Simulation summary

MgZn3Se4 in Pm
functional: GGA-PBEsol
remark: without LO-TO splitting
highest Γ-point phonon frequency: 300 cm-1

Sc4Au3In in R-3m, at 3 GPa
functional: r²SCAN
remark: without LO-TO splitting
highest Γ-point phonon frequency: 230 cm-1

KInC2O6 in R-3
functional: GGA-PBEsol
remark: without LO-TO splitting
highest Γ-point phonon frequency: 1397 cm-1

AgInSe in Cmcm, on the lattice of KInSe
functional: PET-MAD-S 1.6 (machine-learned potential)
remark: without LO-TO splitting
highest Γ-point phonon frequency: 185 cm-1

SnCO2Cl in C2/m
functional: r²SCAN
remark: without LO-TO splitting
highest Γ-point phonon frequency: 1674 cm-1

smithsonite (zinc carbonate), pressure: 3 GPa
functional: r²SCAN
remark: without LO-TO splitting
highest Γ-point phonon frequency: 1431 cm-1
lab value: ZnCO3 (R-3c) at ambient pressure: highest zone-centre phonon = 1408 cm⁻¹ (powder, Raman)

Mg2Sc2MoWO8 in C2/m, at 5 GPa
functional: r²SCAN
remark: not the ground state; without LO-TO splitting
highest Γ-point phonon frequency: 684 cm-1

Hg2Zn3S5 in R3m
functional: r²SCAN
remark: without LO-TO splitting
highest Γ-point phonon frequency: 337 cm-1

Pb2Zn3S3Se2 in R3m
functional: PET-MAD-S 1.6 (machine-learned potential)
remark: without LO-TO splitting
highest Γ-point phonon frequency: 294 cm-1

In3Al2P4Sb in Imm2, under uniaxial strain of +1.6% in the [100] direction
functional: SevenNet-0 (machine-learned potential)
remark: without LO-TO splitting
highest Γ-point phonon frequency: 368 cm-1

Cu4Zr2Se3S3 in Cm, (001)-plane biaxial strain: -1.5%
functional: r²SCAN
remark: without LO-TO splitting
highest Γ-point phonon frequency: 362 cm-1

ZrTiSe3Te in P3m1
functional: rVV10
remark: without LO-TO splitting
highest Γ-point phonon frequency: 271 cm-1

HfFeIrAl in F-43m, on the lattice of HfFeIrIn
functional: MACE-MPA-0 (machine-learned potential)
remark: without LO-TO splitting
highest Γ-point phonon frequency: 216 cm-1

KCd2InSe4 in I-42m, (001)-plane biaxial strain: +1%
functional: HSE
remark: doubtful: it relaxed to a cell whose proportions differ from the given one's by over 8%; without LO-TO splitting
highest Γ-point phonon frequency: 213 cm-1

Hg3ZnS2Te2 in Pmm2, +2.4% (001) biaxial strain, out-of-plane dimension fixed
functional: r²SCAN
remark: without LO-TO splitting
highest Γ-point phonon frequency: 235 cm-1

GeSc2Te4 in R3m
functional: rVV10
remark: without LO-TO splitting
highest Γ-point phonon frequency: 234 cm-1

Ba2VO4 in I4/mmm, +1% biaxial strain in the (100) plane
functional: GGA-PBEsol
remark: without LO-TO splitting
highest Γ-point phonon frequency: 492 cm-1

SrB2S4 in Cccm
functional: PET-OMAD-S+D3(BJ) (machine-learned potential)
remark: without LO-TO splitting
highest Γ-point phonon frequency: 806 cm-1

L21 HfCo2Ga
functional: HISS
remark: doubtful; without LO-TO splitting
highest Γ-point phonon frequency: 218 cm-1

cubic diamond (carbon), +2.4% [111] uniaxial strain, lateral dimensions fixed
functional: r²SCAN
remark: without LO-TO splitting
highest Γ-point phonon frequency: 1315 cm-1
lab value: unstrained C (diamond, Fd-3m): highest zone-centre phonon = 1332 cm⁻¹ (single crystal, T2g, Raman)

La3InS in Pm-3m
functional: PET-OMat-S (machine-learned potential)
remark: without LO-TO splitting
highest Γ-point phonon frequency: 346 cm-1

NaAgHgGeSSe3 in P1, +2% (010) biaxial strain, out-of-plane dimension fixed
functional: GGA-PBEsol
remark: without LO-TO splitting
highest Γ-point phonon frequency: 342 cm-1

germanium disulfide in Ibam
functional: LDA
remark: without LO-TO splitting
highest Γ-point phonon frequency: 446 cm-1

Tl3BiTe4 in I4/mmm
functional: r²SCAN
remark: without LO-TO splitting
highest Γ-point phonon frequency: 98 cm-1